Calculated properties

Zr2CSn MAX phase (space group P63/mmc), -1.5% biaxial strain in the (0001) plane; PBEsol; atomic volume 17.3 A^3/atom
AgAu5AlSn (space group R3m); PBEsol; atomic volume 17.7 A^3/atom
WIrCoNi (space group Pmmm); SevenNet-l3i5 (machine-learned potential); atomic volume 13.0 A^3/atom
layered Li2MnO3 (space group C2/m); PBE+U; atomic volume 8.6 A^3/atom; vs experimental value: volume 8.24 Å³/atom (diffraction)
AgCrSe2 (space group R3m), -0.5% biaxial strain in the (0001) plane; PBE+U; atomic volume 21.9 A^3/atom; vs experimental value: unstrained AgCrSe2 (R3m): volume 20.74 Å³/atom (300 K, diffraction)
HfVW (space group Imma); PBE; atomic volume 17.3 A^3/atom
MgMnTe2 (space group R3m); PET-OMat-S (machine-learned potential) (remark: not the ground state); atomic volume 33.3 A^3/atom
InBSb2 (space group R3m), P = 2 GPa; PBE; atomic volume 24.4 A^3/atom
TiMoCu (space group F-43m); MACE-MPA-0 (machine-learned potential); atomic volume 17.6 A^3/atom
AlNi (space group R-3m); PBEsol; atomic volume 12.2 A^3/atom; vs experimental value: AlNi (Pm-3m): volume 11.96 Å³/atom (diffraction)
Ba4PbHf5O15 (space group P4/mmm); MACE-MPA-0 (machine-learned potential); atomic volume 14.8 A^3/atom
AlTaO4 (space group Cmc21), +0.75% biaxial strain in the (001) plane; r2SCAN; atomic volume 11.9 A^3/atom; vs experimental value: unstrained AlTaO4 (C2/m): volume 11.73 Å³/atom (diffraction)
SnGe9 (space group Imm2), (100) biaxial strain, ε = -3%; PBE; atomic volume 24.0 A^3/atom
Ta3Mn3Sn2 (space group P-6m2); MACE-MPA-0 (machine-learned potential); atomic volume 17.3 A^3/atom
CaTiO2Te (space group P3m1); MACE-MPA-0 (machine-learned potential); atomic volume 16.6 A^3/atom
ZrSi4C3Ge2 (space group P3m1); MACE-MPA-0 (machine-learned potential); atomic volume 14.2 A^3/atom
InGaPSb (space group Pmm2); CHGNet 0.3.0 (machine-learned potential) (remark: doubtful: it relaxed to a cell whose proportions differ from the given one's by over 8%); atomic volume 27.4 A^3/atom
SiGe (space group R-3m), uniaxial strain ∥ [11-20]: +1%; GFN1-xTB (tight binding); atomic volume 23.3 A^3/atom
Se (space group C2/m); PBE+D3(BJ); atomic volume 22.0 A^3/atom; vs experimental value: Se (P21/c): volume 30.28 Å³/atom (diffraction)
PdIn (space group P-6m2); MACE-MPA-0 (machine-learned potential); atomic volume 18.9 A^3/atom
Ni4In3Si3 (space group Pm); PBEsol; atomic volume 14.9 A^3/atom
SrGeO3 (space group R32), at 20 GPa; MACE-MPA-0 (machine-learned potential); atomic volume 11.7 A^3/atom; vs experimental value: SrGeO3 (C2/c) at ambient pressure: volume 15.91 Å³/atom (293 K, diffraction)
BaSrTi2O6 (space group Pmm2), uniaxial strain ∥ [001]: +2.4%; PBEsol; atomic volume 12.5 A^3/atom
Mo6CoAg (space group Pm-3), (001) biaxial strain, ε = +1.6%; SevenNet-l3i5 (machine-learned potential); atomic volume 15.7 A^3/atom